## trigonal Al₂NbTi₃ (space group P-3m1)
DFT (r2SCAN) results
computed band gap: 0.00 eV

## cubic CMg₂ (space group Fm-3m)
MS2 results
computed band gap: 0.91 eV

## CoPt2NiAl4 (space group Cmmm)
hybrid DFT (HSE06) results
computed band gap: 0.00 eV

## Au2AlAsS4 (space group P1)
DFT (PBEsol) results
computed band gap: 1.36 eV

## rhombohedral Sb₂Se₂Te (space group R3m), uniaxially strained by +2.4% along [1-100], zero transverse strain
LC-ωPBE results
computed band gap: 4.47 eV

## trigonal Al₂GaN₃ (space group P3m1), P = 3 GPa
r2SCAN0 results
computed band gap: 5.38 eV
observed: Al2GaN3 (alloy, P63mc): band gap = 4.87 eV (film, optical transmittance and reflectance)

## rhombohedral LaLiSTe (space group R-3m)
BEEF-vdW results
computed band gap: 2.06 eV

## monoclinic O₂Se (space group C2/c)
HSEsol results
computed band gap: 3.50 eV

## hexagonal CuLaSi (space group P6₃/mmc)
HISS results
computed band gap: 0.00 eV

## cubic BaIn₂ (space group Fd-3m)
hybrid DFT (HSE06) results
computed band gap: 0.00 eV

## cubic Mg₂Si, (111) in-plane biaxial strain of +1%
TM results
remark: doubtful: the gap is so narrow that the bands may be crossed or inverted
computed band gap: 0.07 eV
observed: unstrained Mg2Si (antifluorite, Fm-3m): band gap = 0.77 eV (0 K)

## cubic Al₂CuPt (space group Fm-3m)
DFT (PBEsol) results
computed band gap: 0.00 eV

## triclinic AlGaGe₂Nb₃Ta₅ (space group P1)
hybrid DFT (HSE06) results
computed band gap: 0.00 eV

## tetragonal CuGaMg₄ (space group I422), (100) in-plane biaxial strain of -3%
r2SCAN+SOC results
computed band gap: 0.00 eV

## orthorhombic Ag₂Se₄SiZn (space group Pmn2₁)
DD-RSH-CAM results
computed band gap: 1.97 eV

## AuPd2 (space group Fm-3m)
HSE12 results
computed band gap: 0.00 eV

## BeZnTe2 (space group Pmn21)
HISS+SOC results
computed band gap: 2.61 eV

## Zr2Te (space group P63/mmc), on the lattice of Zr2Se
SCAN results
computed band gap: 0.00 eV

## trigonal As₂Li₂PbSr (space group P-3m1), lattice fixed to that of Li₂SrPbSb₂
DFT (r2SCAN) results
computed band gap: 0.59 eV

## rhombohedral HfPSiZr (space group R3m), lattice fixed to that of HfZrAsP
PBEsol+SOC results
computed band gap: 0.00 eV

## monoclinic BiSbTe₅ (space group Cm)
GW (G0W0 from PBEsol) results
computed band gap: 0.65 eV

## monoclinic Ge₃S₄Sn (space group Pm), lattice fixed to that of SnGe₃Se₄
N12-SX results
computed band gap: 2.00 eV
observed: Ge0.75Sn0.25S (Pnma): band gap = 1.4 eV (nanostructure, diffuse reflectance)

## monoclinic Cl₄HgIn₂Pb (space group C2/m)
optB88-vdW results
computed band gap: 1.31 eV

## β-GaS
r2SCAN50 results
computed band gap: 4.62 eV
observed: band gap = 2.4 eV (approximate)